{"compound": "Ni7In3", "space_group": "C2/m", "method": "DFT-r2SCAN", "magnetic moment [Bohr magnetons per atom]": 0.00}
{"compound": "KNa2PtO2", "space_group": "Pnnm", "method": "DFT-r2SCAN", "magnetic moment [Bohr magnetons per atom]": 0.00}
{"compound": "Ba5Bi2", "space_group": "C2/c", "method": "r2SCAN+rVV10", "magnetic moment [Bohr magnetons per atom]": 0.00}
{"compound": "Ac2NpN2Te2", "space_group": "C2/m", "method": "r2SCAN+rVV10", "magnetic moment [Bohr magnetons per atom]": 0.00}
{"compound": "Rb2Pt3NpS6", "space_group": "Fmmm, no. 69", "method": "r2SCAN+rVV10", "magnetic moment [Bohr magnetons per atom]": 0.00}
{"compound": "Ca8PdZn2", "space_group": "C2/m", "method": "DFT-r2SCAN", "magnetic moment [Bohr magnetons per atom]": 0.04}
{"compound": "NiSbS", "space_group": "P2_1/c, no. 14", "method": "DFT-r2SCAN", "magnetic moment [Bohr magnetons per atom]": 0.00}
{"compound": "RbMgUTe3", "space_group": "P2_1/m, no. 11", "method": "r2SCAN+rVV10", "magnetic moment [Bohr magnetons per atom]": 0.50}
{"compound": "VFe2Rh5", "space_group": "Pbam", "method": "DFT-r2SCAN", "magnetic moment [Bohr magnetons per atom]": 1.13}
{"compound": "Cu2O(SeO3)", "space_group": "P2_13, no. 198", "method": "DFT-r2SCAN", "magnetic moment [Bohr magnetons per atom]": 0.14, "experiment": "saturation moment per atom 0.1429 μB (single crystal, 2 K, SQUID magnetometry)"}
{"compound": "ScHfNi10", "space_group": "Pmmm", "method": "DFT-r2SCAN", "magnetic moment [Bohr magnetons per atom]": 0.29}
{"compound": "TaCo2B", "space_group": "P21/c", "method": "DFT-r2SCAN", "magnetic moment [Bohr magnetons per atom]": 0.00}